Calculated properties

In experiments on SbPO4 (P21/m), a = 5.103, b = 6.772, c = 4.744 Å (monoclinic layered, 300 K, powder XRD, on the paper's own axes) and the density is 4.45 g/cm³ (X-ray density). We ran r2SCAN+D3(BJ) on antimony orthophosphate [#11] and found that its lattice parameter a is 4.725 angstrom, its lattice parameter b is 6.743 angstrom, its unit cell dimension c is 5.058 angstrom, its density ρ is 4.484 g/cm^3, its average nearest-neighbor distance is 1.610 angstrom and its ∠(a, c) of the conventional cell is 95.06 °.

We ran PBE on AgAl3 [#221] and found that its lattice parameter a is 4.077 angstrom, its density ρ is 4.625 g/cm^3, its average nearest-neighbor distance is 2.883 angstrom and its minimum interatomic distance is 2.883 angstrom.

When indium at the cadmium position in ordered Cd0.5Mg0.5Te [#156] (11.1% In) is calculated with PBE, the lattice parameter a is 4.663 angstrom, the unit cell dimension c is 7.596 angstrom, the average distance from the dopant site to its 4 nearest neighbors is 2.982 angstrom and the per-atom volume change ΔV/V0 is 1.097 %.

We ran PBEsol on C substituting for N in ZrN [Cmcm] (under -1.5% of biaxial strain in the (11-20) plane, 25% C) and found that its lattice parameter a is 3.232 angstrom, its lattice parameter b is 5.400 angstrom, its unit cell dimension c is 5.360 angstrom, its average distance from the dopant site to its 6 nearest neighbors is 2.269 angstrom and its per-atom volume change ΔV/V0 is 1.201 %.

When nitrogen at the carbon position (site 2 of 2) in epsilon-Fe2N-type tungsten hemicarbide (1 in 9) is calculated with PBEsol, the lattice parameter a is 5.200 angstrom, the unit cell dimension c is 4.745 angstrom, the average distance from the dopant site to its 6 nearest neighbors is 2.115 angstrom and the per-atom volume change ΔV/V0 is -0.110 %.

When F substituting for O in RuO2 [P42/mnm] (1 in 16) is calculated with PBEsol, the lattice parameter a is 4.479 angstrom, the unit cell dimension c is 3.105 angstrom, the average distance from the dopant site to its 3 nearest neighbors is 2.080 angstrom and the per-atom volume change ΔV/V0 is 0.952 %.

When 2H-vanadium(IV) sulfide is calculated with PBE+D3(BJ), the lattice parameter a is 3.144 angstrom, the unit cell dimension c is 11.56 angstrom, the density ρ is 3.862 g/cm^3, the average nearest-neighbor distance is 2.345 angstrom and the average layer-to-layer distance is 5.780 angstrom.

When ZrSnTe4 [P3m1] is calculated with PBE+D3(BJ), the lattice parameter a is 4.003 angstrom and the unit cell dimension c is 13.09 angstrom.